First-principles data

| Compound | Symmetry | Case | experiment | Theory | Remark | Result |
|---|---|---|---|---|---|---|
| monoclinic BaLa2SnO6 | P21/c | titanium incorporated on the tin sublattice, 1 in 4 | - | GGA-PBEsol | - | computed maximum gap around the Fermi energy 3.247 eV; computed energy of the lowest unoccupied state relative to the highest occupied state 3.247 eV |
| orthorhombic TiSe | Pnma | (110) slab, 9.0 Å film | - | r²SCAN | - | D(E) averaged from about 0.2 eV below to about 0.2 eV above E_F 0.763 states/eV per atom |
| orthorhombic Ti5TaCo6 | Cmmm | (010) slab, 6.3 Å film | - | r²SCAN | doubtful | magnetization M 0.13 μ_B/atom |
| B20 CoSi | P213 | niobium incorporated on the cobalt sublattice, 1 in 16 | - | LDA | doubtful: it includes the strain energy of another functional's geometry | substitution energy E_sub 3.05 eV |
| monoclinic MgCd5Te6 | Cm | (010) slab, 13.7 Å film | - | r²SCAN | - | surface energy γ 0.27 J/m^2 |
| vysotskite (PdS) | - | zirconium incorporated on the palladium sublattice (site 3 of 3), 1 in 16 | - | MACE-MPA-0 (machine-learned potential) | - | substitution energy E_sub -2.29 eV |
| triclinic Na3LiWO5 | P-1 | neutral tungsten-on-sodium antisite defect (site 2 of 3), 40-atom cell, from the pure elements | - | r²SCAN | - | energy of formation 5.12 eV |
| trigonal Co4Ni3Cu3 | P3m1 | - | - | WC | doubtful: it includes the strain energy of another functional's geometry | E_f 0.06 eV per atom |
| tetragonal Np2Pt2In | P4/mbm | (100) slab, 11.4 Å film | - | r²SCAN+SOC | doubtful: it includes the strain energy of another functional's geometry | surface energy γ 1.37 J/m^2 |
| rhombohedral Ga3Al2P2Sb3 | R3m | - | - | LDA | doubtful: it includes the strain energy of another functional's geometry | E_f -0.23 eV per atom |
| hexagonal ZrNbN2 | P63mc | neutral zirconium-on-niobium antisite defect, 32-atom cell | - | r²SCAN | - | D(E) averaged from about 0.4 eV below to about 0.4 eV above E_F 0.359 states/eV per atom |
| hexagonal Hf4SnC2Se | P-6m2 | - | - | PET-OMat-S (machine-learned potential) | - | isotropic shear modulus μ (Hill approximation) 92.62 GPa; Young's modulus E in the Hill approximation 228.8 GPa; elastic constant C11 251.6 GPa; elastic constant C12 80.38 GPa; elastic constant C13 89.98 GPa; elastic constant C33 275.4 GPa |
| Be3HgTe2S2 | Cmm2 | - | - | HSE | - | mean S–neighbor distance (4 nearest neighbors) 2.292 Å |
| triclinic Mo4STe7 | P1 | neutral molybdenum vacancy (site 4 of 4), 24-atom cell, from the pure elements | - | MACE-MPA-0 (machine-learned potential) | doubtful: it includes the strain energy of another functional's geometry | energy of formation 2.13 eV |
| HfZr2S6 | - | tantalum incorporated on the hafnium sublattice in a sheet, 1 in 4 | - | r²SCAN | doubtful: the k-mesh, or the interpolation on it, may be too coarse | total magnetic moment per cell 0.493 μ_B; largest single-site spin moment (m_max) 0.082 μ_B |
| L12 Pd3Sn | - | silicon incorporated on the tin sublattice, 1 in 8 | - | HSE | - | computed energy of the lowest unoccupied state relative to the highest occupied state 0.000 eV |
| tetragonal Au7CuAl2 | I4/mmm | - | - | r²SCAN | - | E_f -0.19 eV per atom |
| LaZnNiGe2 | I-4m2 | (100) surface, 4.1 Å film | - | LDA | - | computed E_g 0.00 eV |
| monoclinic Ta2W3Mo2 | C2/m | scandium incorporated on the tantalum sublattice, 25% Sc | - | WC | - | D(E) averaged from about 0.4 eV below to about 0.4 eV above E_F 0.553 states/eV per atom |
| monoclinic YSc4AlN6 | C2/m | - | - | HSE | doubtful: the cell's symmetry or starting geometry may have kept it from a lower structure | computed min. direct gap 1.284 eV |
| La2ZnGe | Fm-3m | Gd substituting for La, 1 in 16 | - | GGA-PBEsol | - | D(E) averaged from about 0.4 eV below to about 0.4 eV above E_F 0.776 states/eV per atom; spin polarization near the Fermi level -6.96 %; total magnetic moment per cell 7.101 μ_B; largest single-site spin moment (m_max) 7.076 μ_B |
| rutile GeO2 | P42/mnm | Co substituting for Ge, 1 in 8 | undoped GeO2 (rutile, P42/mnm): band gap 4.6 eV (single crystal, spectroscopic ellipsometry) | HSE | doubtful | computed maximum gap around the Fermi energy 1.736 eV |
| IrInO4 | P2/c | neutral In-on-Ir antisite, 24-atom cell, from the pure elements | - | r²SCAN | - | energy of formation -1.70 eV |
| TiNiAl2 | P3m1 | neutral Al-on-Ti antisite, 36-atom cell, from the pure elements | - | r²SCAN | - | energy of formation -0.51 eV |